DFT results

PBEsol gives tetragonal NiRu3 (space group P4/mmm) (remark: without LO-TO splitting) a maximum zone-center phonon frequency (no LO-TO splitting) of 246 cm^-1. MACE-MPA-0 (machine-learned potential) gives tetragonal HfNbS6Sr2 (space group P4/mmm) (remark: without LO-TO splitting) a maximum zone-center phonon frequency (no LO-TO splitting) of 390 cm^-1. PBEsol gives monoclinic AgBi2F8 (space group C2/m) (remark: without LO-TO splitting) a maximum zone-center phonon frequency (no LO-TO splitting) of 391 cm^-1. PBEsol gives orthorhombic LiOTl (space group Pmmn) (remark: without LO-TO splitting) a maximum zone-center phonon frequency (no LO-TO splitting) of 604 cm^-1. PET-OMAD-S+D3(BJ) (machine-learned potential) gives orthorhombic AlCuHg2Te4 (space group Pmn21) (remark: without LO-TO splitting) a maximum zone-center phonon frequency (no LO-TO splitting) of 318 cm^-1. PBEsol predicts that trigonal HgSeSi (space group P3m1) (remark: without LO-TO splitting) has a maximum zone-center phonon frequency (no LO-TO splitting) of 303 cm^-1. EAM (force field) predicts that hexagonal FeNi6Pd (space group P-6m2) (remark: without LO-TO splitting) has a maximum zone-center phonon frequency (no LO-TO splitting) of 290 cm^-1. PET-OMat-S (machine-learned potential) gives tetragonal AlGeTa (space group I4mm) (remark: without LO-TO splitting) a maximum zone-center phonon frequency (no LO-TO splitting) of 268 cm^-1. PBEsol predicts that Ruddlesden-Popper strontium orthotitanate (+3% uniaxial deformation along [110]) (remark: without LO-TO splitting) has a maximum zone-center phonon frequency (no LO-TO splitting) of 566 cm^-1. Measurements on unstrained Sr2TiO4 (I4/mmm) find a highest zone-centre phonon of 578 cm⁻¹ (powder, Raman). PET-OMat-S (machine-learned potential) gives cubic NbTiV4 (space group F-43m) (remark: without LO-TO splitting) a maximum zone-center phonon frequency (no LO-TO splitting) of 321 cm^-1. MACE-MPA-0 (machine-learned potential) predicts that hexagonal AsHInNa (space group P63mc) (remark: without LO-TO splitting) has a maximum zone-center phonon frequency (no LO-TO splitting) of 1335 cm^-1. PBEsol gives PdAgF4 (space group C2/m) (remark: without LO-TO splitting) a maximum zone-center phonon frequency (no LO-TO splitting) of 514 cm^-1. SevenNet-l3i5 (machine-learned potential) predicts that monoclinic Co3Ni8 (space group C2/m) (remark: without LO-TO splitting) has a maximum zone-center phonon frequency (no LO-TO splitting) of 306 cm^-1. MACE-MPA-0 (machine-learned potential) gives tetragonal Al5Cu2Ti (space group I4/mmm) (remark: without LO-TO splitting) a maximum zone-center phonon frequency (no LO-TO splitting) of 316 cm^-1. MACE-MPA-0 (machine-learned potential) gives tetragonal Ge3Hg4Sr (space group P4/mmm) (remark: without LO-TO splitting) a maximum zone-center phonon frequency (no LO-TO splitting) of 196 cm^-1. PBEsol predicts that tetragonal AuCl4Ga (space group I-4) (remark: without LO-TO splitting) has a maximum zone-center phonon frequency (no LO-TO splitting) of 369 cm^-1. PET-OMat-S (machine-learned potential) gives Pd2Pt2Si (space group Cmmm) (remark: without LO-TO splitting) a maximum zone-center phonon frequency (no LO-TO splitting) of 345 cm^-1. EAM (force field) gives tetragonal CoFe4NiPd2 (space group I4/mmm) (remark: without LO-TO splitting) a maximum zone-center phonon frequency (no LO-TO splitting) of 262 cm^-1. r²SCAN predicts that tetragonal Co2CuRu2 (space group I4mm) (remark: doubtful; without LO-TO splitting) has a maximum zone-center phonon frequency (no LO-TO splitting) of 260 cm^-1. SevenNet-0 (machine-learned potential) predicts that trigonal Co3Mn8Nb (space group P3m1) (remark: without LO-TO splitting) has a maximum zone-center phonon frequency (no LO-TO splitting) of 372 cm^-1. HSE06+D3(BJ) predicts that triclinic C3F6 (space group P-1) (P = 1 GPa) (remark: without LO-TO splitting) has a maximum zone-center phonon frequency (no LO-TO splitting) of 1860 cm^-1. HSE06 predicts that trigonal O6ReSrTe (space group P312) (remark: without LO-TO splitting) has a maximum zone-center phonon frequency (no LO-TO splitting) of 722 cm^-1. PET-OMAD-S (machine-learned potential) predicts that monoclinic BaCdGeS4 (space group P21/m) (remark: without LO-TO splitting) has a maximum zone-center phonon frequency (no LO-TO splitting) of 410 cm^-1. PET-OMat-S (machine-learned potential) gives hexagonal Br3CrH4N (space group P63) (remark: without LO-TO splitting) a maximum zone-center phonon frequency (no LO-TO splitting) of 3315 cm^-1. MACE-MPA-0 (machine-learned potential) gives tetragonal CsIn2P (space group I41/amd) (remark: without LO-TO splitting) a maximum zone-center phonon frequency (no LO-TO splitting) of 119 cm^-1. HSE06+D3(BJ) gives orthorhombic C13H6F4O4Se (space group P212121) (remark: without LO-TO splitting) a maximum zone-center phonon frequency (no LO-TO splitting) of 3271 cm^-1. PET-MAD-S 1.6 (machine-learned potential) predicts that RbF5 (space group I41/amd) (remark: doubtful: it relaxed to a cell whose proportions differ from the given one's by over 8%; without LO-TO splitting) has a maximum zone-center phonon frequency (no LO-TO splitting) of 636 cm^-1. SOGGA11 predicts that Hg3MgS4 (space group Amm2) (remark: without LO-TO splitting) has a maximum zone-center phonon frequency (no LO-TO splitting) of 291 cm^-1. PET-OMat-S (machine-learned potential) gives monoclinic PS4Sb3Tl4 (space group Cm) (remark: without LO-TO splitting) a maximum zone-center phonon frequency (no LO-TO splitting) of 329 cm^-1. EAM (force field) predicts that CoCu2Al4 (space group C2/m) (remark: doubtful: it relaxed to a cell whose proportions differ from the given one's by over 8%; without LO-TO splitting) has a maximum zone-center phonon frequency (no LO-TO splitting) of 305 cm^-1. PBEsol gives K2LiMnH6 (space group P-3m1) (remark: without LO-TO splitting) a maximum zone-center phonon frequency (no LO-TO splitting) of 1606 cm^-1. MACE-MPA-0 (machine-learned potential) predicts that orthorhombic Mg2O5Zn3 (space group Imm2) (remark: without LO-TO splitting) has a maximum zone-center phonon frequency (no LO-TO splitting) of 563 cm^-1.